| formula | space group | functional | static permittivity | experiment |
|---|---|---|---|---|
| lanthanum magnesium titanate | P21/c, No. 14 | HSE06 hybrid DFT | 30.4 | static permittivity 29 (ceramic, microwave frequency) |
| lithium copper vanadate | Imma, No. 74 | PBE0 | 14.1 | static permittivity 7.4 (single crystal, along a, 2 K, linear background of quasi-static polarisation loops) |